Calculated properties

With PBEsol+D3(BJ), we obtain for ordered InSe0.5S0.5 (space group P-3m1) (+1% biaxial strain in the (0001) plane) a me* of 0.07 m_e.

With DFT-PBE, we obtain for Ba1 O6 Pb1 Ti2 (space group Amm2) a density of 6.695 g/cm^3, a nearest-neighbor distance averaged over all atoms of 2.026 Å, a unit-cell edge length a of 7.891 Å, a b lattice parameter of 5.752 Å, a cell length c of 5.862 Å and a mean bond length between the Pb site and its 5 nearest neighbours of 2.600 Å.

With DFT-PBE, we obtain for FeSi-type MnSi an average volume per atom of 11.5 A^3/atom. In experiments on MnSi (P213), the volume is 11.82 Å³/atom (diffraction).

With DFT-PBEsol, we obtain for tetragonal PbTiO3 (space group P4mm) (on the lattice of BaTiO3) a softest optical mode frequency at q = 0 (negative if unstable) of 43.73 cm⁻¹.

With DFT-r2SCAN, we obtain for Cs4 S3 Sn1 Te1 (space group Imm2) (Cm order with 33% unlike pairs) a calculated band gap of 2.29 eV.

Calculations on Li2 O6 Ta1 V1 (space group R-3) with DFT-PBEsol yield an average volume per atom of 9.8 A^3/atom.

With HSE06+D3(BJ)-ATM, we obtain for ordered ZnS0.6Se0.4 (space group Cm) a calculated band gap of 2.92 eV.

Calculations on Ag3 Cl4 Cu1 (space group R-3m) with DFT-r2SCAN (remark: doubtful: it includes the strain energy of another functional's geometry) yield an enthalpy of formation of -0.58 eV/atom.

With PET-OMat-S (machine-learned potential), we obtain for In3Al2P5 (space group R3m) (remark: without LO-TO splitting) a highest phonon wavenumber at q = 0 (without LO–TO splitting) of 442 cm⁻¹.

Calculations on F3 Li1 Mn1 (space group Pccn) with WC yield a maximum site-projected spin moment of 4.490 μB.

Calculations on TaNbSb2 (space group Imm2) with DFT-PBE (remark: doubtful: it includes the strain energy of another functional's geometry) yield an enthalpy of formation of -0.06 eV/atom.

Calculations on Mo1 S4 V1 (space group P-6m2) (+1.5% biaxial strain in the (0001) plane, other dimensions held) with rev-vdW-DF2 yield a density of states N(E) averaged over approximately EF ± 0.2 eV of 0.316 states/eV per atom, a spin polarization near EF of -43.62 % and a maximum site-projected spin moment of 0.720 μB.

With DFT-PBEsol, we obtain for Cu1 Ni2 (space group I4/mmm) an average volume per atom of 10.7 A^3/atom.

With DFT-PBEsol, we obtain for a two-dimensional crystal of Ga1 In2 Se3 (+1% uniaxial strain along a shortest lattice vector) a me* of 0.17 m_e.

With DFT-PBE, we obtain for Bi1 In1 O2 S1 (space group I4mm) an average volume per atom of 17.2 A^3/atom.

Calculations on Cd1 Cr2 O4 (space group Fd-3m) (on the lattice of CoCr2O4) with DFT-PBE yield a maximum site-projected spin moment of 2.830 μB.